When InGa2Te2Se (Cm, monoclinic) is calculated with r2SCAN+D3(BJ) (remark: without LO-TO splitting), the highest-frequency Γ mode without LO–TO splitting is 281 cm-1.
When Ti4IrPd (P4/mmm) is calculated with r²SCAN, the mass density is 8.700 g/cc, the mean distance to the closest neighbouring atom is 2.709 Å, the a is 3.062 Å, the cell length c is 9.976 Å and the average of the 8 shortest interatomic distances from the Ir site is 2.687 Å.
We ran HSE on TaMo5 (C2/m, monoclinic) and found that its D(E) averaged from about 0.2 eV below to about 0.2 eV above E_F is 0.378 states/eV per atom.
When Hf2N2S (I4/mmm) is calculated with SG4, the minimum optical phonon frequency ω_min at the Γ point (imaginary modes negative) is 12.40 cm-1.
When LaSi2NbO8 (I-4m2, tetragonal) is calculated with GGA-PBEsol, the C33 is 434.4 GPa, the C44 is 53.85 GPa, the Hill-averaged Poisson ratio is 0.339, the longitudinal wave velocity of the polycrystalline aggregate is 7.485 km/s, the transverse acoustic velocity v_T in polycrystalline form is 3.696 km/s and the Debye temperature from elastic constants is 542.8 K.
When Ga3AlP3Sb (R3m) is calculated with GFN1-xTB (tight binding), the C44 is 18.40 GPa, the Hill-averaged Poisson ratio is 0.356, the empirical-model Hv is 3.188 GPa, the longitudinal wave velocity of the polycrystalline aggregate is 4.862 km/s, the transverse acoustic velocity v_T in polycrystalline form is 2.299 km/s and the Debye temperature from elastic constants is 269.2 K.
We ran HSE on Sn3InO (Pm-3m, cubic) and found that its calculated bandgap energy is 0.00 eV.
When SrLuSb (I4/mmm) is calculated with MACE-MPA-0 (machine-learned potential), the formation energy per atom is -0.79 eV/atom.
When In2Ga2S3Te (P3m1, trigonal) is calculated with LDA, the atomic volume is 24.9 Å³ per atom.
We ran r2SCAN+rVV10 on CdGe2Br6 (C2/m, monoclinic) and found that its hole effective mass (harmonic mean over directions) is 1.453 m₀.
When WAgPtNi (I-4m2, tetragonal) is calculated with optB86b-vdW, the formation energy per atom is 0.22 eV/atom.
We ran B3PW91 on Mg3Zn2HgS6 (P3m1, trigonal) and found that its calculated bandgap energy is 2.58 eV.
When WNbGeSi3 (P4/mmm, tetragonal) is calculated with GGA-PBEsol, the bulk modulus is 198 GPa.
When MgCdPtO4 (Imma) is calculated with GGA-PBEsol, the hole effective mass (harmonic mean over directions) is 1.865 m₀, the G_VRH is 42.77 GPa, the VRH Young's modulus is 116.8 GPa, the ω_max(Γ) of the simulation cell is 633.0 cm-1, the Hill-averaged Poisson ratio is 0.365 and the longitudinal wave velocity of the polycrystalline aggregate is 5.097 km/s.
We ran HSE06+D3 on beta-GaS (+2.4% shear strain between [1-100] and [0001]) and found that its calculated smallest direct gap is 2.812 eV, its E_strain is 0.222 meV atom⁻¹ and its shear stress is 0.132 GPa. In the lab, unstrained GaS (P63/mmc) shows a smallest direct gap of 2.92 eV (modulated reflectance at room temperature).
When PtAg3 (Pm-3m, cubic) (at 2 GPa) is calculated with GGA-PBEsol, the minimum optical phonon frequency ω_min at the Γ point (imaginary modes negative) is 121.4 cm-1.
When ZrTiB4 (P6/mmm, hexagonal) is calculated with HSEsol+SOC, the D(E) averaged from about 0.2 eV below to about 0.2 eV above E_F is 0.112 states/eV per atom.
We ran LDA on L21 Fe2MnGa (Fm-3m, cubic) (remark: not the ground state) and found that its calculated bandgap energy is 0.00 eV.
When CdCu2Zn4 (I4/mmm) is calculated with PET-OMAD-S (machine-learned potential), the formation energy per atom is -0.01 eV/atom.
We ran r²SCAN on Hf2RuCu (Fm-3m, cubic) (-0.8% uniaxial strain along [110]) (remark: without LO-TO splitting) and found that its highest-frequency Γ mode without LO–TO splitting is 165 cm-1.
When SrLaNaSSe2 (Cmcm, orthorhombic) is calculated with r²SCAN, the formation energy per atom is -2.01 eV/atom.
When BaMgInSn2 (I-4m2, tetragonal) is calculated with GGA-PBEsol, the formation energy per atom is -0.47 eV/atom.
We ran GGA-PBEsol on BaSrAu2 (P4/mmm, tetragonal) (remark: doubtful) and found that its mean Fermi speed is 4.657 10⁵ m/s.
When La2Zn3NiAl2 (P3m1) is calculated with r²SCAN, the atomic volume is 20.8 Å³ per atom.